## Mg3HfTi2Pd6 (space group Cmmm)
MS-PBEl results
calculated electronic band gap: 0.00 eV

## Nb4CrCN4 (space group I4mm)
PBEsol+DMFT results
calculated electronic band gap: 0.00 eV

## Ni5CuIn4 (space group P4/mmm)
MACE-MPA-0 (machine-learned potential) results
bulk modulus K: 125 GPa

## Ti2Fe3Co2 (space group Cm)
MACE-MPA-0 (machine-learned potential) results
bulk modulus K: 180 GPa

## Sc2TiAs3 (space group I4/mmm)
DFT (PBEsol) results
DOS near EF (about ±0.2 eV): 0.410 states/eV per atom

## PtNi2Cu3 (space group Amm2)
DFT (PBEsol) results
DOS near EF (about ±0.2 eV): 0.709 states/eV per atom

## N (nitrogen) (space group P63/mmc)
HSE06+D3 results
calculated electronic band gap: 9.24 eV
observed: N2 (Pa-3): optical gap = 8.5 eV (film, 6 K, VUV absorption)

## Ni2AgCuIn2 (space group P3m1)
MACE-MPA-0 (machine-learned potential) results
C44: 22.05 GPa
VRH Poisson's ratio: 0.421
aggregate compressional wave velocity VP: 3.844 km s⁻¹
transverse wave speed cT in a polycrystalline solid: 1.422 km s⁻¹
θD from elastic constants: 192.3 K

## Pd3Au2Ga2 (space group C2/m), -3% uniaxial strain along [001]
HSE06 hybrid DFT results
remark: doubtful: the cells may differ in a second way, such as a distortion that only some of them made, so their differences needn't come from the stated change
volume: 16.0 Å3/atom

## Li3NbS2Se2 (space group Cmm2)
DFT (PBEsol) results
volumetric mass density: 2.456 g/cm³
nearest-neighbor distance averaged over all atoms: 2.379 Å
lattice parameter a: 8.417 Å
lattice constant b: 8.838 Å
c: 6.105 Å
average of the 4 shortest interatomic distances from the Li site: 2.558 Å

## Cs2Rb2HgSb2 (space group R-3m)
PET-MAD-S 1.6 (machine-learned potential) results
ΔHf: -0.58 eV per atom

## WCu7 (space group Fm-3m)
DFT (PBEsol) results
volume: 12.1 Å3/atom

## ZnB2O4 (zinc metaborate) (space group I4/m)
r2SCAN meta-GGA results
volume: 9.5 Å3/atom

## In2SeS (space group R3m)
r2SCAN+rVV10 results
ΔHf: -0.69 eV per atom

## BaYCu2Ga2 (space group P-3m1), uniaxially strained by +1.2% along [1-100]
r2SCAN meta-GGA results
DOS near EF (about ±0.2 eV): 0.624 states/eV per atom
E_strained − E_unstrained: 0.763 meV atom⁻¹
uniaxial stress (tension positive): 0.881 GPa

## PtSbS (space group P213), at 2 GPa
DFT (PBEsol) results
reflectance R at λ = 589 nm: 41.82 %
n(589 nm): 3.632
optical constant k at λ = 589 nm: 1.875
n(193 nm): 1.912
optical constant k at λ = 193 nm: 2.255

## Ga2Mg5Bi (space group I4/mmm), +0.8% biaxial strain in the (001) plane
HSE06 hybrid DFT results
DOS near EF (about ±0.2 eV): 0.392 states/eV per atom

## HfSnS4 (space group C2/m), biaxially strained by +3% in the (100) plane, cell otherwise fixed
HSE06+D3 results
nearest-neighbor distance averaged over all atoms: 2.560 Å
minimum first-shell distance around Sn: 2.566 Å
distance from tin to the furthest atom in its first coordination sphere: 2.621 Å

## MoO2 (molybdenum dioxide) (space group C2/m)
PBEsol+DMFT results
largest persistent d-electron local moment in the paramagnet: 2.046 Bohr magnetons
highest instantaneous on-site magnetic moment of the d electrons: 2.426 Bohr magnetons

## NbMoAs4 (space group P2/m), [010], [001] shear strain component = +2.25%
revTPSS results
calculated electronic band gap: 0.00 eV

## V6CrMn (space group Cmmm), at 5 GPa
r2SCAN meta-GGA results
remark: doubtful
lattice constant b: 8.028 Å

## MnNi4Au (space group P-1)
SevenNet-l3i5 (machine-learned potential) results
remark: not the ground state
bulk modulus K: 171 GPa

## In2Ga3Al3As8 (space group P3m1), P3m1 order with 30% unlike pairs
PET-MAD-S 1.6+D3(BJ) (machine-learned potential) results
ΔHf: -0.45 eV per atom

## Ba3Sc2HfO9 (space group P-3m1), biaxial ε∥ = -0.5%, (0001) plane
r2SCAN meta-GGA results
volume: 14.5 Å3/atom

## LaPb (space group I41/amd)
HSE06 hybrid DFT results
calculated electronic band gap: 0.00 eV

## SrCuSn (space group P63/mmc)
PET-OMAD-S (machine-learned potential) results
lowest Γ-point phonon frequency excluding acoustic modes (imaginary reported as negative): 53.81 cm⁻¹

## SnPtS2Te2 (space group P2/m), biaxially strained by +2.4% in the (001) plane, cell otherwise fixed
rev-vdW-DF2 results
DOS near EF (about ±0.2 eV): 0.192 states/eV per atom
E_strained − E_unstrained: 7.920 meV atom⁻¹
mean in-plane stress σ∥ (positive = tensile): 2.058 GPa

## Ag13In3 (space group Amm2), uniaxially strained by +2% along [100]
HISS results
DOS near EF (about ±0.4 eV): 0.239 states/eV per atom

## Nb2AgCo3 (space group R-3m)
MACE-MPA-0 (machine-learned potential) results
arithmetic mean of the Voigt and Reuss shear moduli: 54.08 GPa
Young's modulus (Voigt–Reuss–Hill average): 147.6 GPa
C11: 321.1 GPa
C12: 182.2 GPa
C13: 141.1 GPa
C33: 180.3 GPa

## MnRhNiIn (space group Pmmm)
r2SCAN meta-GGA results
bulk modulus K: 157 GPa

## V2RhPt (space group P4/mmm)
r2SCAN meta-GGA results
volume: 13.7 Å3/atom

## Rh3Zn2Sb (space group P-3m1), uniaxially strained by -2.4% along [11-20]
HSE12s results
DOS near EF (about ±0.2 eV): 0.261 states/eV per atom